DFT results

Ag5F3Br2 (space group C2/m, monoclinic), (100) surface plane, 10.3 Å film / PBEsol / surface formation energy 0.34 J/m²
Ga2SeS, sheet / PBEsol / average electron effective mass 0.21 m₀
orthorhombic silicon diarsenide (space group Pbam, orthorhombic), two-dimensional crystal, 2 layers / GW (G₀W₀@r2SCAN) / calculated lowest direct bandgap 2.167 eV
Sn2V (space group I4/mcm, tetragonal) / r2SCAN / mean atomic volume 20.1 Å³ per atom; vs expt.: Sn2V (Fddd): volume 20.24 Å³/atom (diffraction)